r2SCAN meta-GGA predicts that cubic Ir2 Si1 (Fm-3m, cubic) has a volume of 15 Å³/atom.
HSE06 hybrid DFT predicts that rhombohedral Al1 Mg2 O6 Ta1 (R3, rhombohedral) (temperature: 300) has a lattice thermal conductivity along the c axis at 300 K (BTE, HSE06) of 8.70 W/m-K.
r²SCAN+rVV10 predicts that the (3 3 1) surface plane of half-Heusler TiNiGe (spin-restricted) (remark: may be polar) has a surface energy σ of 2.6 J/m^2.
In experiments on AgInS2 (laforetite, I-42d), the density is 4.92 g/cm³. r2SCAN meta-GGA gives rhombohedral AgInS$_2$ (silver indium sulfide) (R-3m, rhombohedral) a mass per unit volume of 5.97 g/cm³, an energy relative to the most stable decomposition products of 44 meV/atom and a cohesive energy per atom of 3.33 eV/atom.
In the lab, HoTe (Fm-3m) shows a volume of 27.67 Å³/atom (diffraction). r2SCAN meta-GGA gives hexagonal HoTe (holmium monotelluride) (P6$_3$/mmc, hexagonal) a volume of 29 Å³/atom.
r²SCAN+rVV10 gives orthorhombic Ag$_3$PS$_4$ (silver thiophosphate) (Pmn2$_1$, orthorhombic) an enthalpy of formation of -0.3 eV/atom.
r²SCAN+rVV10 predicts that the (10-17) surface plane of rhombohedral Te2 Tl1 Tm1 (R-3m, rhombohedral) has a surface energy σ of 0.4 J/m^2.
DFT (PBEsol) gives orthorhombic Ge3 O8 Si1 (Cmmm, orthorhombic) a magnetization M of 0.0 μB per atom.
AMSET without the carriers' screening of phonons (r²SCAN's bands fitted to HSE06's, with spin-orbit coupling) predicts that rhombohedral As2 Pt1 Sr3 (R-3c, rhombohedral) (temperature: 600, bands: hse06, carriers: electrons, doping: 19) has a Seebeck coefficient calculated with AMSET at 600 K and an electron concentration of 10¹⁹ cm⁻³ of -480 μV/K, an AMSET power factor at 600 K and optimal electron doping of 5.3 μW/(cm K²), a maximum n-type power factor along the best axis at 600 K (AMSET) of 5.5 μW/(cm K²), a best-to-worst-axis S²σ ratio at 600 K from AMSET, at the electron concentration that maximizes the best-axis S²σ of 1.1 and a maximum n-type thermoelectric figure of merit at 600 K for an assumed κ$_L$ of 0.27.
Meep, on r²SCAN gives monoclinic B4 Os3 Rh1 Sr1 (P2, monoclinic) a WGP ER (λ = 365 nm) of 34.9 dB and a WGP transmittance at 365 nm of 64 %.
r²SCAN+U predicts that monoclinic Ba1 Cr2 O6 V1 (C2/m, monoclinic) has a volume of 12 Å³/atom.
DFT (PBEsol) gives the (100) surface of RuBe2Si (P4/mmm) a work function φ of 4.3 eV.